Simulation summary

With DFT-HSE06, we obtain for Bi3Hg4K in P4/mmm, no. 123 (biaxial ε∥ = -1.5%, (001) plane) (remark: doubtful) a DOS within ~0.2 eV of EF of 0.309 states/eV per atom.
With DFT-r2SCAN, we obtain for C2Nb2Ta in C2/c, no. 15 a DOS within ~0.2 eV of EF of 0.365 states/eV per atom, a GH of 139.2 GPa, a Young's modulus E in the Hill approximation of 350.9 GPa, a VRH Poisson's ratio of 0.261, an isotropic aggregate VP of 6.577 km/s and a transverse sound velocity vt of the polycrystalline aggregate of 3.741 km/s.
With r²SCAN+rVV10, we obtain for Nb2Si6Ta in C222, no. 21 an atomic volume of 14.4 Å³/atom.
With DFT (LDA), we obtain for KHgN3O6 in R3 an average electron effective mass of 0.52 m₀.
Calculations on Li2InAlS2TeSe in P1 with DFT-HSE06 yield a computed energy band gap of 3.02 eV.
With HSEsol, we obtain for B4CrFe in P6/mmm, no. 191 (remark: doubtful: it relaxed to a cell whose proportions differ from the given one's by over 8%) a computed energy band gap of 0.00 eV.
Calculations on NbS2Se4V2 in P3m1, no. 156 (FM spin arrangement) with HSE03 yield a highest spin moment of any atom of 1.261 μB.
Calculations on Na3LiB4C4 in P-6m2 with HSE03 yield a computed energy band gap of 0.43 eV.
With LC-ωPBE, we obtain for INiO6Rb in P312, no. 149 an atomic volume of 15.0 Å³/atom.
With DFT-r2SCAN, we obtain for AgCuGa4Pt2 in Pm, no. 6 (at the lattice parameters of Pt2AgAuGa4) a computed energy band gap of 0.00 eV.
Calculations on As2IrMnSr in F222, no. 22 with DFT-PBEsol yield a total magnetic moment per atom of 0.00 μB/atom.
Experimentally, unstrained NbO (Pm-3m) has a band gap of 0 eV (a metal, no gap). With N12-SX, we obtain for NbO in Pm-3m, no. 221 (sheared by +6.75% between the [001] and [110] axes) a computed energy band gap of 0.00 eV.